{"compound": "TaCu", "space_group": "Cmcm", "method": "DFT-r2SCAN", "density of electronic states g(E) within roughly 0.2 eV on either side of the Fermi level [states/eV per atom]": 0.640, "mean Fermi velocity ⟨vF⟩ [10⁵ m/s]": 4.298, "intraband plasma frequency ωp (isotropic average) [eV]": 5.091, "direction-averaged ρλ [10⁻¹⁶ Ω m²]": 9.655}
{"compound": "In2Al2AsP3", "space_group": "R3m", "method": "HISS+SOC", "calculated minimum vertical band gap [eV]": 2.034}
{"compound": "Na4H2O2BrCl", "space_group": "Pm", "system": "-2% uniaxial strain parallel to [010]", "method": "DFT-HSE06", "lattice constant a [angstrom]": 6.283, "unit-cell parameter b [angstrom]": 3.625, "c lattice constant [angstrom]": 7.445, "crystallographic density Dx [g cm⁻³]": 2.478, "⟨dNN⟩ [angstrom]": 1.870, "shortest O–neighbor distance in the first coordination shell [angstrom]": 0.961}
{"compound": "BaZn4La", "space_group": "F-43m", "method": "DFT-r2SCAN", "density of electronic states g(E) within roughly 0.2 eV on either side of the Fermi level [states/eV per atom]": 0.774, "intraband plasma frequency ωp (isotropic average) [eV]": 4.106, "direction-averaged ρλ [10⁻¹⁶ Ω m²]": 14.31}
{"compound": "YAg", "space_group": "Cmcm", "measured": "YAg (Pm-3m): bulk modulus = 70.1 GPa (single crystal, from measured single-crystal elastic constants)", "method": "DFT-HSE06", "B0 [GPa]": 61}
{"compound": "Pb5HgS6", "space_group": "P-3m1", "method": "SevenNet-l3i5 (machine-learned potential)", "remark": "doubtful: the cell is unstable against strain in DFT", "stiffness matrix element C11 [GPa]": 5.30, "stiffness matrix element C12 [GPa]": 118.6, "stiffness matrix element C13 [GPa]": 45.26, "stiffness matrix element C33 [GPa]": 79.93, "stiffness matrix element C44 [GPa]": -65.98}
{"compound": "chalcopyrite CdGeAs2", "system": "-1.5% uniaxial strain parallel to [110]", "method": "DFT-r2SCAN", "lowest zone-center optical phonon frequency (negative if imaginary) [cm-1]": 46.12}
{"compound": "Sr2InSi", "space_group": "Amm2", "method": "DFT-PBEsol", "calculated Eg [eV]": 0.00}
{"compound": "tetragonal LaVO4", "method": "DFT-r2SCAN", "lowest zone-center optical phonon frequency (negative if imaginary) [cm-1]": 84.03, "κl,avg (300 K) [W m-1 K-1]": 8.113, "κph(300 K) perpendicular to the c axis [W m-1 K-1]": 7.196, "c-axis component of the lattice thermal conductivity tensor at 300 K [W m-1 K-1]": 9.947, "average lattice thermal conductivity of the isotopically pure crystal at 300 K [W m-1 K-1]": 8.120}
{"compound": "CsRb2InBr3Cl", "space_group": "Pm", "system": "biaxial ε∥ = +0.8%, (001) plane", "method": "sX-LDA", "calculated minimum vertical band gap [eV]": 3.721}
{"compound": "Sc6WO12", "space_group": "R-3", "measured": "volume = 11.66 Å³/atom (diffraction)", "method": "DFT (LDA)", "volume per atom [Å3/atom]": 10.9}
{"compound": "AlGaN2", "space_group": "P3m1", "system": "superlattice with 2/2 periodicity", "method": "HSE06+BSE", "n(589 nm) with excitonic effects": 2.287}
{"compound": "ScAs3Se6", "space_group": "R3m", "method": "DD-r2SCANH", "calculated minimum vertical band gap [eV]": 1.038}
{"compound": "PdSbAs", "space_group": "Pmn21", "method": "DFT-PBEsol", "B0 [GPa]": 109}
{"compound": "InGa4As5", "space_group": "R3m", "method": "DFT-PBEsol", "lowest zone-center optical phonon frequency (negative if imaginary) [cm-1]": 36.74}
{"compound": "Ti2HgI2Br2", "space_group": "C2/m", "method": "BEEF-vdW", "remark": "doubtful: it relaxed to a cell whose proportions differ from the given one's by over 8%", "transverse sound velocity vt of the polycrystalline aggregate [km s⁻¹]": 1.173, "elastic Debye temperature θD [K]": 118.7}